CrVO4-type VPO4 (Cmcm): theory against experiment

### Volume
| source | value | notes |
|---|---|---|
| expt. | 10.65 Å³/atom | diffraction |
| GGA-PBE | 11.02 Å³/atom | calculated |
| GGA-PBEsol | 10.64 Å³/atom | calculated |
| r²SCAN+U+rVV10 | 10.61 Å³/atom | calculated |
| PBE+U | 11.29 Å³/atom | calculated |
| r²SCAN+rVV10 | 10.55 Å³/atom | calculated |
| r²SCAN | 10.7 Å³/atom | calculated |
| r²SCAN+U | 10.76 Å³/atom | calculated |
| PET-OMat-S (machine-learned potential) | 11.31 Å³/atom | calculated |
| HSE | 10.76 Å³/atom | calculated |